Calculated properties

Compound; Space group; System; Method; Remark; Volume [Å3/atom]; experiment
NbCo4Al; F-43m; -; vdW-DF; -; 12.7; -
TeS3; R-3c; -; HSE06 hybrid DFT; -; 20.7; -
CaRh3SiGe; P-6m2; -; DFT (PBEsol); -; 16.3; -
ZrZnAl2; P4/mmm; -; HSE06 hybrid DFT; -; 16.8; -
Be2CdSSe2; Cmc21; -; PET-MAD-S 1.6 (machine-learned potential); -; 19.3; -
Co2Si; Fm-3m; -; OFR2; -; 11.8; Co2Si (Pnma): volume = 10.89 Å³/atom (diffraction)
L10 CoPt; P4/mmm; -; DFT-LDA; -; 12.6; volume = 13.34 Å³/atom (diffraction)
WSi5C6; P3m1; -; DFT-LDA; -; 10.6; -
ZnGa2SiN4; I-42m; -; r2SCAN meta-GGA; -; 10.8; -
Al2Rh; Pmmm; -; r2SCAN+D3(BJ)-ATM+SOC; -; 13.9; -
Zr2TiAg3Zn3In3; Cmm2; -; SOGGA; -; 17.6; -
K2HSBr; P2_1/m; -; DFT-LDA; -; 25.3; -
TaRu3Ge2; P4/mmm; -; r2SCAN meta-GGA; -; 14.3; -
HfAu4Al; Cmmm; -; DFT (PBEsol); -; 17.1; -
AgCNS; R3m; +1.5% strain applied along the [1-100] axis; DFT (PBEsol); -; 21.8; unstrained AgCNS (C2/c): volume = 17.71 Å³/atom (diffraction)
HfZrTaNb5S12; P1; -; LC-ωPBE; -; 21.0; -
InSnSb; P6_3mc; -1.2% strain applied along the [0001] axis; HSEsol+SOC; -; 28.3; -
Y2Co2Te; P-6m2; -; HSEsol; doubtful; 21.9; -
Fr2PIBr4; I4mm; -; r2SCAN meta-GGA; -; 42.8; -
HfSi2C3; Pmm2; -; r2SCAN meta-GGA; -; 12.1; -
TaZn2; I4/mmm; -; r2SCAN meta-GGA; -; 15.0; -
Sc3NiAu2; P4/mmm; -; r2SCAN+rVV10; -; 17.9; -
Ti2ZrMo2; R-3m; -; EAM (force field); -; 17.5; -
FeCoAl2; Fm-3m; at 10 GPa; DFT (PBEsol); -; 10.8; -